Simulation summary

compound; symmetry; case; method; remark; result; experimental value
InCu₃Ba; I4mm; on the lattice of BaAg3In; HSE; -; lowest optical phonon at the zone centre (negative if imaginary) 14.02 cm⁻¹; -
B20 NiSi; -; -; GGA-PBEsol; -; density of states within about 0.2 eV of the Fermi level 0.337 states/eV per atom; -
ordered In₀.₈Ga₀.₂P₀.₈Sb₀.₂; Imm2; -; r²SCAN; -; theoretical smallest direct gap 0.438 eV; -
NiAs-type MgSe; -; +1.5% biaxial strain in the (0001) plane, other dimensions held; GGA-PBEsol; -; theoretical smallest direct gap 2.187 eV; unstrained MgSe (zinc blende, F-43m): band gap 4.05 eV (300 K)
ZnPb₄SSe₄; R3m; -; r²SCAN; without LO-TO splitting; highest zone-center phonon 251 cm-1; -
HgAgNaSiSeTe₃; P1; -; M06-HF; -; theoretical band gap 5.78 eV; -
ordered TaSnS₃.₅Se₀.₅; P3m1; +1.5% uniaxial strain along [11-20]; r2SCAN+D3(BJ); -; lowest optical phonon at the zone centre (negative if imaginary) 17.33 cm⁻¹; -
ordered Sc₀.₅In₀.₂₅Al₀.₂₅N; R3m; -; PET-OMAD-S (machine-learned potential); -; formation energy -1.28 eV/atom; -
Zn3Al; C2/m; +2% biaxial strain in the (010) plane; r²SCAN; -; theoretical band gap 0.00 eV; -
PbCsCO₃F; P6̄m2; -; r²SCAN; without LO-TO splitting; highest zone-center phonon 1425 cm-1; highest zone-centre phonon 1407 cm⁻¹ (vibrational spectroscopy)
Sc₂Te; P4/nmm; -; GGA-PBEsol; without LO-TO splitting; highest zone-center phonon 222 cm-1; -
SnGe₇Si₄; P1; -; MACE-MPA-0 (machine-learned potential); -; lowest optical phonon at the zone centre (negative if imaginary) 71.96 cm⁻¹; -
Ni₂SiO₄ spinel; -; -; PBEsol+DMFT; -; theoretical band gap 5.91 eV; -
Ba3P2O8; R-3m; -; SevenNet-0 (machine-learned potential); -; volume 15.4 Å³/atom; volume 14.64 Å³/atom (diffraction)
ordered CdS₀.₆Te₀.₄; I4̄m2; -2.25% uniaxial strain along [001]; revPBE0; -; theoretical band gap 2.16 eV; CdS0.6Te0.4 (alloy): optical gap 1.54 eV (film, direct allowed transition, Tauc plot)
SrCa3Zn2; P4/mmm; -; GGA-PBEsol; -; "resistivity times mean free path, ρλ (along c) 19.84 10⁻¹⁶ Ω m²; Poisson's ratio (Hill average) 0.216; longitudinal speed of sound in a polycrystal 3.925 km/s; transverse speed of sound in a polycrystal 2.363 km/s; elastic Debye temperature 249.0 K"; -